| compound | space group | case | method | remark | result | measured |
|---|---|---|---|---|---|---|
| monoclinic tantalum ditelluride | C2/m, #12 | - | rev-vdW-DF2 | - | magnetic moment 0.0 μB per atom | - |
| Ag2ZnGeTe4 | I-4, #82 | - | HSE06 with spin-orbit coupling where it matters, averaged at 300 K, over all directions | - | mean hole mass in HSE06 0.33 mₑ | - |
| CdZn2S3 | Cc, #9 | - | NEVPT2 | - | energy of Co²⁺'s ⁴T1(F) band 0.799 eV; energy of Co²⁺'s ⁴T1(P) band 2.32 eV | - |
| Co4Zn | I4/m | (121) surface | r2SCAN meta-GGA | on (121), next to Co | barrier to splitting adsorbed H2O in r2SCAN 0.80 eV; barrier to splitting gaseous H2O in r2SCAN 0.37 eV; energy of H2O's fragments side by side in r2SCAN -1.18 eV; transition-state energy for splitting H2O in r2SCAN 0.366 eV | - |
| Zn3As2O6 | Pbam | - | r2SCAN meta-GGA | - | shear modulus 19 GPa; Young's modulus 52 GPa | - |
| NiV2Se4 | P-3m1 | - | r2SCAN+rVV10 | - | largest atomic moment 1.27 μB; magnetisation 0.00 T; size of the spin polarisation at Fermi level 0.00 %; lead of parallel spins over the best other order -35 meV per magnetic atom | - |
| VFe4 | Fmmm, #69 | (010) surface plane | r2SCAN meta-GGA | - | surface energy 2.6 J/m² | - |
| manganese aluminate spinel | Fd-3m, #227 | - | r2SCAN+U, Reuss's bound at 300 K | - | Reuss bulk modulus at 300 K by r2SCAN+U 193.4 GPa | bulk modulus = 200 GPa (single crystal, Brillouin scattering) |
| BaCa7Hf12O32 | Cm, #8 | - | r2SCAN meta-GGA | - | magnetic moment 0.0 μB per atom | - |
| YFe4Ge2 | P42/mnm, #136 | - | r2SCAN meta-GGA | - | bulk modulus 124 GPa | - |
| Hg4CdSe5 | I-4, #82 | - | r2SCAN meta-GGA | - | volume 29 Å³ per atom | - |
| wurtzite gallium arsenide | P63mc, #186 | (10-13) surface plane | r2SCAN meta-GGA | - | surface energy 0.8 J/m² | GaAs (zinc-blende, F-43m): surface energy = 0.86 J/m² ((110) face) |